Computed values

## TiZnBaSe4 (100) surface (P4/nbm), 8.1 Å thick
HISS results
theoretical smallest direct gap: 3.365 eV

## PdPtFeV (I-4m2), neutral Pt vacancy, 32-atom supercell
PBEsol+DMFT results
maximum long-time d-shell magnetic moment in the paramagnetic phase: 2.426 Bohr magnetons
max. d-shell μ_inst: 2.696 Bohr magnetons

## NiHfGe (100) surface (Pnma), 9.7 Å thick
PET-OMat-S (machine-learned potential) results
surface energy γ: 2.1 J/m^2

## HfAgScS4 (Imma)
PET-OMat-S (machine-learned potential) results
Debye temperature (elastic): 265.5 K

## Pd2CrO6, neutral O vacancy (next to 1 Cr and 2 Pd) in a sheet, 27-atom supercell
r²SCAN results
remark: doubtful: the run may have ended in a false, metastable or unconverged electronic or spin state
electron affinity: 7.3 eV

## Zn3HgBe2S6 (100) surface (C2), 16.7 Å thick
MS1 results
E_vac − E_VBM: 6.1 eV

## Nb5Ge2Sb (Fmmm), As substituting for Sb, site fraction 1/4
TM results
remark: doubtful: it includes the strain energy of another functional's geometry
ΔE_sub: -0.6 eV

## InCo (10-10) surface (P6/mmm), 10.4 Å thick
HISS results
magnetization M: 0.9 μB per atom

## Sc4Au3Ge (R-3m), neutral Au vacancy (next to 6 Au and 8 Sc), 32-atom cell, from the pure elements
r²SCAN results
formation energy: 2.1 eV

## NiScF5 (C2/c)
LDA+U results
remark: not the ground state
theoretical largest spacing between adjacent energy levels near the Fermi level: 4.366 eV
theoretical occupied-unoccupied gap: 4.366 eV

## Sn3TiS6Se2 (C2), neutral S antisite on the Sn site (next to 4 S and 2 Se), 24-atom supercell
r²SCAN results
average outward relaxation of the first-neighbor shell around the defect: -0.004 angstrom
maximum host-atom displacement Δr_max: 0.261 angstrom

## Sn8AuNiSb10 (Cmmm)
HSE06 results
remark: doubtful: the cell and its end members may not have kept one structure
mixing energy relative to AuSn4Sb5 and NiSn4Sb5 in the I4/mmm structure: 2.493 meV/atom

## FeKSSe (P2), neutral K vacancy (site 1 of 2), 48-atom supercell
r²SCAN results
average outward relaxation of the first-neighbor shell around the defect: 0.059 angstrom
maximum host-atom displacement Δr_max: 0.231 angstrom

## AlNiRuMg (110) surface (F-43m), 16.8 Å thick
optB88-vdW results
remark: doubtful
average DOS within approximately ±0.2 eV of the Fermi level: 0.590 states/eV per atom

## CoB (Pnma)
r2SCAN+rVV10 results
volume: 8 Å³/atom
experiment: volume 7.86 Å³/atom (diffraction)

## Y4CTe2 (C2/m)
PET-OMAD-S (machine-learned potential) results
E_f: -1.0 eV atom⁻¹

## Cs3HSe2O8 (C2/m), K substituting for Cs (9-fold site), 1 in 6
PBEsol+D3(BJ) results
remark: doubtful: it includes the strain energy of another functional's geometry
ΔE_sub: 0.5 eV

## Ga3Mn (Fmmm)
PBEsol results
remark: doubtful: two programs disagree under PBEsol
Poisson's ratio (Hill): 0.350
longitudinal wave speed cL in a polycrystal: 4.446 km/s

## AlIrTa (P-62m)
OFR2 results
average DOS within approximately ±0.2 eV of the Fermi level: 0.384 states/eV per atom

## BiCuTlCl6 (C2)
PBEsol results
magnetization M: 0.1 μB per atom

## Sn2Ca6O (10-10) surface (P-3m1), 11.9 Å thick
r2SCAN+D3(BJ)-ATM results
E_vac − E_VBM: 3.6 eV

## ZnHg4Cd3S8 (Pm)
HSEsol results
theoretical largest spacing between adjacent energy levels near the Fermi level: 1.121 eV
theoretical occupied-unoccupied gap: 1.121 eV

## Sn5Ge6Si5 (P3m1)
LDA results
average DOS within approximately ±0.4 eV of the Fermi level: 0.128 states/eV per atom

## Rh4Zr4SbAs3 (P-43m)
GAM results
volume: 20 Å³/atom

## ZrAu2Ga (Fm-3m), (110) surface, 11.6 Å film
PBEsol results
average DOS within approximately ±0.2 eV of the Fermi level: 0.528 states/eV per atom

## Ni3Mo (Pm-3n), neutral Mo antisite on the Ni site, Ni-rich environment, 32 atoms per supercell
r2SCAN+rVV10 results
remark: doubtful
formation energy: 1.5 eV

## SnTeS4 (C2/m), sheet, 2 layers
SG4 results
electron affinity: 5.0 eV

## Ge2Mg2SeS2Te (Cm)
M11-L results
strong optical absorption onset E_onset at 10 μm⁻¹: 2.370 eV
reflectance R at λ = 589 nm: 34.30 %
refractive index at 589 nm: 3.824
extinction coefficient κ (λ = 589 nm): 0.092
refractive index at 193 nm: 1.749
extinction coefficient κ (λ = 193 nm): 2.012

## Sn2Rh (111) surface (Fm-3m), 10.9 Å thick
r²SCAN results
average DOS within approximately ±0.2 eV of the Fermi level: 0.566 states/eV per atom

## HgZn3Cd2S5Te (P1)
Stillinger-Weber (force field) results
polycrystalline shear wave velocity: 2.439 km/s
Debye temperature (elastic): 282.8 K

## ZnCoY2 (P4/mmm), neutral Y antisite on the Zn site, 32-atom supercell
r²SCAN results
average DOS within approximately ±0.4 eV of the Fermi level: 0.599 states/eV per atom
spin polarization around the Fermi energy: 4.03 %
total spin magnetic moment of the cell: 6.317 Bohr magnetons
maximum local spin moment: 1.525 Bohr magnetons

## Au9Mg2 (C2/m)
HSE06 results
remark: doubtful: it includes the strain energy of another functional's geometry
E_f: -0.3 eV atom⁻¹